DFT results

Se2Sn3Te (P-3m1, trigonal), started as P3m1 | rev-vdW-DF2 | volume per atom: 28.9 Å³/atom
Eu2In6Cd (P-3m1) | MACE-MPA-0 (machine-learned potential) | C44: 12.62 GPa | Voigt-Reuss-Hill Poisson ratio ν_VRH: 0.344 | longitudinal wave speed c_L in a polycrystal: 2.740 km/s | speed of sound (shear waves, polycrystal): 1.337 km/s | θ_D from elastic constants: 147.9 K
Cd2SeTe5Zn4 (P3m1, trigonal) | r2SCAN | theoretical smallest direct gap: 0.796 eV
MnPd4Au (P-1) | PBEsol | crystal density: 12.67 g/cm3 | average nearest-neighbor distance ⟨d_NN⟩: 2.719 angstrom | cell parameter a: 3.863 angstrom | length of lattice vector b: 4.780 angstrom | lattice constant c: 5.549 angstrom | avg. NN distance at the Au site (12 neighbors): 2.766 angstrom
tantalum carbide (Cmcm, orthorhombic) | PBEsol | volume per atom: 12.0 Å³/atom; vs experimental value: TaC (Fm-3m): volume 11.04 Å³/atom (diffraction)
AgSSeY (P2_1, monoclinic) | AM05 | ΔH_f: -1.25 eV/atom
gamma-indium monoselenide (R3m, rhombohedral), +1.2% biaxial strain in the (10-10) plane | GW (G0W0 from r2SCAN) | theoretical bandgap energy: 1.44 eV; vs experimental value: unstrained InSe (R3m): band gap 1.26 eV (300 K, Photoluminescence)
Mo3Co3Pt2 (Pmm2) | PBEsol | lowest q = 0 optical phonon frequency ν_opt (minus sign if imaginary): 61.50 cm⁻¹
CoFeNiV (Pmmm, orthorhombic) | PBEsol (remark: doubtful) | volume per atom: 10.7 Å³/atom
PbHOBr (P63mc) | r2SCAN | orientationally averaged effective hole mass (harmonic average): 1.739 mₑ | VRH shear modulus G: 12.29 GPa | Young's modulus E in the Hill approximation: 33.49 GPa | C11: 56.38 GPa | C12: 36.20 GPa
AlB2N3 (Cm, monoclinic), at 4.5 GPa | LDA (remark: doubtful) | orientationally averaged effective hole mass (harmonic average): 1.067 mₑ
PuSn3 (Pm-3m, cubic) | HSE06 (remark: not the ground state) | bulk modulus K: 65 GPa